Simulation summary

Calculations on ordered CaTe0.2Se0.8 (Immm) (at p = 1.5 GPa) with r2SCAN meta-GGA yield a softest optical mode frequency at q = 0 (negative if unstable) of 70.06 1/cm, a mean clamped-ion dielectric constant of 5.338 and an orientationally averaged refractive index in the long-wavelength limit of 2.310.
With DFT (PBEsol), we obtain for Be2Sn2PAs3 (C2) (remark: without LO-TO splitting) a highest optical phonon frequency at Γ of 565 1/cm.
With WC, we obtain for SrYAgSe3 (C2/m) (remark: doubtful: it includes the strain energy of another functional's geometry) an E_form of -1.62 eV per atom.
Calculations on ordered Sr0.5Ca0.5O (I4_1/amd) with vdW-DF-C09 yield a S-wave velocity of the polycrystalline material of 4.120 km/s and a θ_D from the mean sound velocity of 547.7 K.
Calculations on GaH3 (gallane) (Immm) with r2SCAN+D3(BJ) yield an E_form of 0.29 eV per atom.
With DFT (PBEsol), we obtain for Ga4NP2Sb (P3m1) (under uniaxial strain of +1% in the [1-100] direction) a softest optical mode frequency at q = 0 (negative if unstable) of 41.81 1/cm.
Calculations on LaZrBiO6 (P312) with WC yield a V/N of 15.1 Å³ per atom.
With HSE06 hybrid DFT, we obtain for Hf2N2Te (Immm) a calculated smallest direct gap of 1.589 eV.
Calculations on MnPt3 (Pm-3m) (on the lattice of MnFe3) with HSE06 hybrid DFT yield a magnetic moment per atom of 1.22 μB/atom. As measured, unstrained MnPt3 (Pm-3m) has a saturation moment per atom of 1.01 μB.
Calculations on orthorhombic yttrium orthoaluminate (at p = 6 GPa) with r2SCAN meta-GGA yield a V/N of 9.9 Å³ per atom. Experimentally, YAlO3 (P63/mmc) at ambient pressure has a volume of 12.34 Å³/atom (diffraction).
Calculations on Ca2Zn2SiGe (P-6m2) with DFT (PBEsol) yield a lattice parameter a of 4.214 Å, a c-axis lattice parameter of 8.064 Å, a density of 4.173 g cm⁻³ and a ⟨d_NN⟩ of 2.672 Å.
Calculations on CuInSn (R-3m) with WC yield a mean density of states in a window of roughly ±0.2 eV centred on E_F of 0.387 states/eV per atom.
With mBJ, we obtain for CsRbY2Se4 (P-6m2) a directionally averaged hole effective mass (harmonic mean) of 0.786 m₀.
With r2SCAN meta-GGA, we obtain for CrB-type niobium monoboride (Cmcm) (biaxially strained by +1.6% in the (001) plane) a lattice parameter a of 3.351 Å, a unit-cell parameter b of 8.884 Å, a c-axis lattice parameter of 3.141 Å, a density of 7.366 g cm⁻³, a ⟨d_NN⟩ of 2.147 Å and a shortest B–neighbor distance in the first coordination shell of 1.868 Å. In the lab, NbB (Cmcm) shows a = 3.297, b = 8.722, c = 3.165 Å (on the paper's own axes). In the lab, unstrained NbB (δ, orthorhombic, Cmcm) shows a density of 7.57 g/cm³ (theoretical density).
With HSE06 hybrid DFT, we obtain for Be2Cd2ZnHgS6 (Cm) a calculated bandgap energy of 2.37 eV.
With DFT (PBEsol), we obtain for Sr3CaCl8 (I4/mmm) a V/N of 26.7 Å³ per atom.